Within DFT-r2SCAN, antiperovskite Sc3InN (space group Pm-3m) is found to have an atomic volume of 17.7 A^3/atom. As measured, it has a volume of 17.60 Å³/atom (diffraction).

Within r²SCAN+rVV10, ScTi₃As₂ (space group I4mm, no. 107) is found to have an E_form of -1.04 eV/atom.

lithiowodginite (LiTa₃O₈) was studied in r²SCANh, where its ε_s equals 26.2.

SrIn₅O₈ (space group F4̄3m, no. 216) was studied in DFT-r2SCAN, where its atomic volume equals 14.7 A^3/atom.

Within DFT-r2SCAN, ScNbGaC (space group P6̄m2, no. 187) is found to have a bulk elastic modulus of 140 GPa.

Within DFT-r2SCAN, a (116)-oriented surface of Ba₂Zn₃As₂O₂ (space group I4/mmm, no. 139) is found to have a surface formation energy of 0.72 J/m^2.

Within DD-r²SCANH with spin-orbit coupling, Y2BeO4 (space group Pnma) is found to have a computed band-gap energy of 7.12 eV.

Within strained cells' levels (r²SCAN, without spin-orbit coupling), YZrO₃ (space group C2, no. 5) is found to have a deformation potential constant for holes of 0.6 eV.

A (021)-oriented surface of RbAgPS₃ (space group P2₁/c, no. 14) was studied in DFT-r2SCAN (remark: perhaps lowered by a distortion), where its surface formation energy equals 0.18 J/m^2.

MgZnSi₂As₄ (space group I4̄, no. 82) was studied in r²SCAN's bands fitted to HSE06's (with spin-orbit coupling), where its E_g used (HSE06+SOC) equals 1.76 eV.

potassium auride oxide (K₃AuO) (space group Pm3̄m, no. 221) (start: r²SCAN) was studied in GW (G₀W₀@r²SCAN), where its computed band-gap energy equals 1.57 eV.

A (001)-oriented surface of Cu₂MgSiS₄ (space group I4̄2m, no. 121) was studied in r²SCAN+rVV10, where its surface formation energy equals 0.59 J/m^2.